Formula  Symmetry  Case  Functional  Remark  Computed energy band gap [eV]  expt.
rock salt gallium(III) nitride  -  (110) surface, film thickness 13.4 Å  GW (G0W0 from r2SCAN)  -  1.22  bulk GaN (wurtzite, P63mc): band gap = 3.5 eV (300 K)
GeSi2  I41/amd, No. 141  (110) surface, 6.9 Å layer with hydrogen surface passivation  HSE  -  2.35  -
CZGSe  Fmm2, No. 42  -  MS2  -  0.00  Cu2ZnGeSe4 (tetragonal): band gap = 1.63 eV
IrRh2NiAl4  R-3m, No. 166  -  GGA-PBEsol  -  0.00  -
CeRuAsO  P4/nmm, No. 129  (101) surface, film thickness 10.8 Å  PBEsol+SOC  -  0.00  -
NiPt3Ge2  Pmc21, No. 26  -  SOGGA  doubtful: it relaxed to a cell whose proportions differ from the given one's by over 8%  0.00  -
Fe2Pt2Ni5  C2/m, No. 12  -  HSE  -  0.00  -
Nb2CuSi2  Immm, No. 71  (010) surface, film thickness 12.9 Å  r2SCAN+SOC  -  0.00  -
MgCu2SiTe3S  Pc, No. 7  -  HSE  -  1.79  -
Mg2Al2S3Te2  P-3m1, No. 164  -  rev-vdW-DF2  -  2.22  -
Mg2Zn2Se3Te  Cm, No. 8  (010) surface, film thickness 6.3 Å  HSE  -  3.14  -
orthorhombic-II zirconium oxide  -  -  rMS-RPBEl  -  3.20  ZrO2 (phase not stated): band gap = 5.8 eV
GST-124  C2/m, No. 12  -  rev-vdW-DF2  -  0.18  -
V5Al  Cmmm  -  HSE  -  0.00  -
BaPtGa3  -  (100) film, thickness ≈ 11 Å, Ge substituted for the outermost Ga  HSE12s  -  0.00  -
In2ZrI6  R-3  -  HISS  -  2.18  -
Ca4ZnO5  I4  (100) surface, 11.0 Å film  HISS  -  4.39  -
Hf2VPt  P4/mmm, No. 123  (110) surface, film thickness 9.2 Å  PBEsol+SOC  -  0.00  -
SrCrNiP2  I-4m2, No. 119  -  LDA  -  0.00  -
Ti2Ta2Zn  Fmmm, No. 69  -  HISS  -  0.00  -
Ge2Si  I41/amd  -  AM05  -  0.57  -
SrNi2F6  P-31m, No. 162  -  optPBE-vdW  -  1.74  -
SrZrPI  R3m, No. 160  (11-20) surface, film thickness 6.0 Å  GGA-PBEsol  -  0.00  -
La3Pt2Ge4  C2/m  (010) surface, 4.3 Å film  GGA-PBEsol  -  0.00  -
Sb6SSe3Te5  Cm, No. 8  sheet, layer count 1  HISS  -  1.22  -
BaIrGe  P4/nmm  (100) surface, 4.2 Å film  HISS+SOC  -  0.00  -
TiNb4Ge3  I4/mcm, No. 140  (101) surface, film thickness 9.0 Å  HSE  -  0.00  -
BaAg2Zn2  I4/mmm, No. 139  -  r2SCAN+SOC  -  0.00  -
V6Mo  C2/m, No. 12  (100) surface, film thickness 4.4 Å  HSE  -  0.00  -
YMnAu4  P4/mmm, No. 123  (110) surface, film thickness 7.5 Å  GGA-PBEsol  -  0.00  -
strontium monotelluride  P63/mmc, No. 194  (11-20) surface, film thickness 11.5 Å  HSE  -  2.60  bulk SrTe (Fm-3m): smallest direct gap = 3.6 eV (optical spectroscopy)
GaAl2PSb2  Imm2, No. 44  (100) surface, film thickness 10.5 Å  HSE  -  1.30  -